Computed values

Within PBE+D3(BJ), a neutral missing Se atom (VSe) in trigonal Mo2S3Se (space group P-3m1) (supercell of 36 atoms) is found to have a calculated largest spacing between adjacent energy levels near the Fermi level of 0.200 eV and a calculated HOMO-LUMO gap of 0.200 eV. When Mo2S3Se (alloy, P63/mmc) is measured, the optical gap is 1.79 eV (1 layer, photoluminescence).

trigonal TiSn2S4Se2 (space group P3m1) was studied in r²SCAN, where its calculated largest spacing between adjacent energy levels near the Fermi level equals 0.417 eV and its calculated HOMO-LUMO gap equals 0.417 eV.

tetragonal NaAgTe (space group P4/nmm) was studied in HSE06@PBE, where its calculated largest spacing between adjacent energy levels near the Fermi level equals 1.165 eV and its calculated HOMO-LUMO gap equals 1.165 eV.

A neutral missing O atom (VO) (next to 1 P) in high-temperature tetragonal NbPO5 (supercell of 28 atoms) was studied in WC, where its calculated largest spacing between adjacent energy levels near the Fermi level equals 2.438 eV and its calculated HOMO-LUMO gap equals 2.438 eV.

Within mBJ, a Se-on-Sb substitution (SeSb) (next to 2 Al and 2 Ga) in orthorhombic GaAl2Sb3 (space group Imm2) (1 in every 15 substituted) is found to have a calculated largest spacing between adjacent energy levels near the Fermi level of 1.196 eV and a calculated HOMO-LUMO gap of 0.000 eV.

Within WC, rhombohedral Rh2O3 (space group R-3c) is found to have a calculated largest spacing between adjacent energy levels near the Fermi level of 0.520 eV and a calculated HOMO-LUMO gap of 0.520 eV. In experiments on it, the optical gap is 1.22 eV (corundum, 298 K, indirect, reflectance).

rhombohedral LiSnCl3 (space group R3c) was studied in HSE06@PBE, where its calculated largest spacing between adjacent energy levels near the Fermi level equals 4.397 eV and its calculated HOMO-LUMO gap equals 4.397 eV.

Within PBEsol, O substituting for N (site 2 of 2) in β-Si3N4 (space group P63/m) (12.5% O) is found to have a calculated largest spacing between adjacent energy levels near the Fermi level of 3.729 eV and a calculated HOMO-LUMO gap of 0.000 eV. In the lab, undoped Si3N4 (amorphous) shows a band gap of 5.0 eV (approximate value).